Crystal	Symmetry	System	Functional	Result	experiment
Rb2WO4	C2/m	-	PBEsol	lattice constant a 12.77 Å; lattice constant b 6.249 Å; lattice constant c 7.822 Å; density 4.954 g/cm³; mean distance to the nearest neighbour 2.077 Å; β of the conventional cell 115.9 °	a = 12.841, b = 6.285, c = 7.854 Å (powder, diffraction cell quoted from ICSD 24905, on the paper's own axes)
WN	P63mc	-	r²SCAN	lattice constant a 2.904 Å; lattice constant c 6.441 Å; density 13.97 g/cm³; mean distance to the nearest neighbour 1.998 Å	WN (phase not stated): density = 15940 kg/m³
InAlO3	Imma	-1% biaxial strain in the (010) plane	PBE	lattice constant a 5.255 Å; lattice constant b 7.664 Å; lattice constant c 5.058 Å; density 6.188 g/cm³; mean distance to the nearest neighbour 1.950 Å; shortest distance from O to its first shell of neighbours 1.892 Å	-
In2Sc2YN5	Imm2, orthorhombic	under uniaxial strain of -0.5% in the [100] direction	PBE	lattice constant a 3.292 Å; lattice constant b 4.721 Å; lattice constant c 16.45 Å; density 6.215 g/cm³; mean distance to the nearest neighbour 2.296 Å; shortest distance from In to its first shell of neighbours 2.313 Å	-
ScYN2	P3m1, trigonal	under biaxial strain of -1% in the (0001) plane	PBEsol	lattice constant a 3.270 Å; lattice constant c 16.25 Å; density 5.361 g/cm³; mean distance to the nearest neighbour 2.308 Å; shortest distance from Sc to its first shell of neighbours 2.275 Å; longest distance from Sc to its first shell of neighbours 2.279 Å	-
ordered GaTe0.25Se0.75	P3m1, trigonal	under uniaxial strain of +2.4% in the [11-20] direction	PBE+D3(BJ)	lattice constant a 3.865 Å; lattice constant c 16.03 Å; density 5.081 g/cm³; mean distance to the nearest neighbour 2.492 Å; shortest distance from Ga to its first shell of neighbours 2.446 Å; longest distance from Ga to its first shell of neighbours 2.633 Å	-
BaPd2CSe	P4mm	-	PBEsol	lattice constant a 3.865 Å; lattice constant c 6.302 Å; density 7.781 g/cm³; mean distance to the nearest neighbour 2.465 Å; shortest distance from Ba to its first shell of neighbours 3.188 Å; longest distance from Ba to its first shell of neighbours 3.330 Å	-
BaFe2TiO6	R3	-	PBEsol	lattice constant a 5.310 Å; lattice constant c 14.23 Å; density 5.632 g/cm³; mean distance to the nearest neighbour 2.003 Å	-
CsAlSeTe	Fmmm	-1.5% uniaxial strain along [010]	PBE	lattice constant a 6.998 Å; lattice constant b 12.23 Å; lattice constant c 13.24 Å; density 4.293 g/cm³; mean distance to the nearest neighbour 2.773 Å; shortest distance from Cs to its first shell of neighbours 3.499 Å	-
As3Sb	Pm, monoclinic	under uniaxial strain of +1.6% in the [001] direction	PBEsol	lattice constant a 4.152 Å; lattice constant b 3.922 Å; lattice constant c 5.830 Å; density 6.088 g/cm³; mean distance to the nearest neighbour 2.582 Å; shortest distance from Sb to its first shell of neighbours 2.718 Å	-
PtFe2Ru	P4/mmm, tetragonal	under uniaxial strain of +1.6% in the [110] direction	PBEsol	lattice constant a 3.861 Å; lattice constant c 3.447 Å; density 13.18 g/cm³; mean distance to the nearest neighbour 2.588 Å; shortest distance from Ru to its first shell of neighbours 2.588 Å; longest distance from Ru to its first shell of neighbours 2.746 Å	-
CuVOF4	P21/c	-	PBE+U	lattice constant a 5.423 Å; lattice constant b 4.885 Å; lattice constant c 13.51 Å; β of the conventional cell 101.6 °	-